Cu1 O1 S1 Y1 (Pmm2), (001) biaxial strain, ε = +2.4%
functional: r2SCAN
calculated E_g^dir: 0.639 eV

Ba2 O6 Sn1 Ti1 (P4/mmm)
functional: r2SCAN
calculated bandgap energy: 2.22 eV

TiSiO4 (C2), at 4 GPa
functional: vdW-DF-cx
remark: doubtful
directionally averaged hole effective mass (harmonic mean): 3.663 m_e

ordered MnSe0.75Te0.25 (Cm), fixed Zn4Se3Te cell
functional: PBEsol
DOS within ~0.2 eV of E_F: 0.736 states/eV per atom
spin polarisation of the electronic states near the Fermi level: -50.99 %
max. atomic spin moment m_s: 4.197 μB

Ni1 Se1 (P4_2/mmc)
functional: PBEsol
mean carrier speed at the Fermi energy: 2.039 10⁵ m/s

TaNi6Ge3Si3 (P-6m2)
functional: PET-OMat-S (machine-learned potential)
volume: 12.7 Å3/atom

2H-Si0.5Ge0.5
functional: GFN1-xTB (tight binding)
volume: 23.2 Å3/atom

Co3 Pd1 Si4 (R3)
functional: PET-OMat-S (machine-learned potential)
modulus of rigidity (Hill average): 82.43 GPa
isotropic Young's modulus in the Voigt–Reuss–Hill (VRH) scheme: 217.3 GPa
elastic stiffness c11: 310.6 GPa
elastic stiffness c12: 141.0 GPa
elastic stiffness c13: 139.9 GPa
elastic stiffness c33: 331.2 GPa

Cd2 Mg1 O4 Sn1 (C2/m), at 12 gigapascals
functional: LDA
volume: 11.7 Å3/atom

Ni2 S1 Sc2 Sn1 (R3m), (0001) biaxial strain, ε = -2%
functional: PET-OMat-S (machine-learned potential)
elastic strain energy: 8.670 meV atom⁻¹
average in-plane stress (tensile positive): -4.069 GPa

O2 Sn1 Zn1 (P4mm)
functional: MACE-MPA-0+D3(BJ) (machine-learned potential)
volume: 16.5 Å3/atom

Ba1 Ca1 O6 Ti2 (P4/mmm), (001) biaxial strain, ε = -0.75%
functional: PBE
calculated E_g^dir: 2.156 eV

Ir1 Mo1 Pt1 W1 (Pmm2), uniaxially strained by +2% along [001]
functional: SCAN
DOS within ~0.2 eV of E_F: 0.437 states/eV per atom
mean carrier speed at the Fermi energy: 6.077 10⁵ m/s
tension-positive uniaxial stress: 10.18 GPa

half-Heusler YAuSn
functional: MACE-MPA-0 (machine-learned potential)
modulus of rigidity (Hill average): 37.21 GPa
isotropic Young's modulus in the Voigt–Reuss–Hill (VRH) scheme: 97.30 GPa
elastic stiffness c11: 126.5 GPa
elastic stiffness c12: 63.16 GPa
elastic stiffness c44: 41.45 GPa
Poisson's ratio (Hill): 0.308

Ti6BSi2 (P-62m), +1.6% biaxial strain in the (0001) plane
functional: r2SCAN
volume: 14.9 Å3/atom
measured: unstrained Ti6BSi2 (P-62m): volume 14.86 Å³/atom (diffraction)

Co1 O1 (R3m)
functional: PBEsol
max. atomic spin moment m_s: 2.022 μB
measured: Co1 O1 (NaCl type): ordered moment 3.8 μB (for Co, low temperature, type 2 structure, moment 11.5 deg from [001], neutron diffraction)

Al1 Ga1 In1 Sb3 (P3m1)
functional: PET-MAD-S 1.6 (machine-learned potential)
lowest optical phonon frequency at Γ (imaginary shown as negative): 35.54 cm^-1

rocksalt BaTe (Fm-3m), uniaxially strained by -1.2% along [001]
functional: PBE
static dielectric constant ε_0: 13.0

cubic Na3SbS4, at 0.5 gigapascals
functional: HSE06@PBE
calculated bandgap energy: 3.08 eV

Au1 Li1 (P6_3/mmc)
functional: LDA
volume: 17.0 Å3/atom

Ba2 Co1 F10 Mn2 (C2/m)
functional: PBE+U
calculated lowest unoccupied minus highest occupied band energy on the Brillouin-zone sampling grid (can exceed the band gap, 0 if smaller than 0.1 eV): 3.23 eV

Br1 Cl1 N2 Th2 (P2_1/m), under biaxial strain of +3% in the (001) plane, other dimensions fixed
functional: r2SCAN+rVV10
CBM effective mass: 0.76 m_e

Ge4 S2 Se1 Te1, nanosheet
functional: PBE
E_vac − E_CBM: 3.37 eV

Al2 Cu1 Rh2 (P3m1)
functional: PBEsol
calculated bandgap energy: 0.00 eV